Calculated properties

## CdPb₂S₂Se (P3̄m1)
rev-vdW-DF2 results
formation energy from the elements: -0.61 eV/atom

## Au₅Ba (P6/mmm)
LDA results
formation energy from the elements: -0.45 eV/atom

## AgCo₂W (P4/mmm)
PBEsol results
formation energy from the elements: 0.43 eV/atom

## HfIr₃ (Pm3̄m)
MACE-MPA-0 (machine-learned potential) results
formation energy from the elements: -0.80 eV/atom

## O₄SnW (I4₁md)
LAK results
remark: doubtful: it includes the strain energy of another functional's geometry
formation energy from the elements: -1.89 eV/atom
measured: O4SnW (phase not stated): formation enthalpy = -1163 kJ/mol, or -2.009 eV/atom (298 K)

## Al2PSb (P3m1)
revPBE results
remark: doubtful: it includes the strain energy of another functional's geometry
formation energy from the elements: -0.31 eV/atom

## CCaN₂ (R3̄m)
PBEsol results
formation energy from the elements: -0.95 eV/atom
measured: formation enthalpy = -85 kcal/mol, or -0.921 eV/atom (298 K)

## In₃Pd₂ (P3̄m1)
r2SCAN results
formation energy from the elements: -0.56 eV/atom
measured: formation enthalpy = -276.1 kJ/mol, or -0.5724 eV/atom (powder, 320 K, tin solution calorimetry)

## Ni₂P₂Y (I4/mmm)
PET-OMat-S (machine-learned potential) results
formation energy from the elements: -1.03 eV/atom

## F₄K₂Mg (I4/mmm)
PBEsol results
formation energy from the elements: -3.14 eV/atom

## C15 ScAl2 (Fd-3m)
r2SCAN results
remark: doubtful: it includes the strain energy of another functional's geometry
formation energy from the elements: -0.54 eV/atom
measured: formation enthalpy = -141.6 kJ/mol (reaction calorimetry)

## HfN₄NbZr₂ (I4̄m2)
SevenNet-l3i5 (machine-learned potential) results
formation energy from the elements: -1.55 eV/atom

## CNbW (Pmn2₁)
revPBE results
remark: doubtful: it includes the strain energy of another functional's geometry
formation energy from the elements: -0.34 eV/atom

## Pt₆SnZn (Fm3̄m)
LDA results
remark: doubtful: it includes the strain energy of another functional's geometry
formation energy from the elements: -0.35 eV/atom

## hexagonal Na3Sb (P63/mmc)
BLYP+D3(BJ) results
formation energy from the elements: -0.59 eV/atom
measured: formation enthalpy = -197.5 kJ/mol (298 K)

## MoN₂Ti (Imm2)
PET-MAD-S 1.6 (machine-learned potential) results
formation energy from the elements: -1.24 eV/atom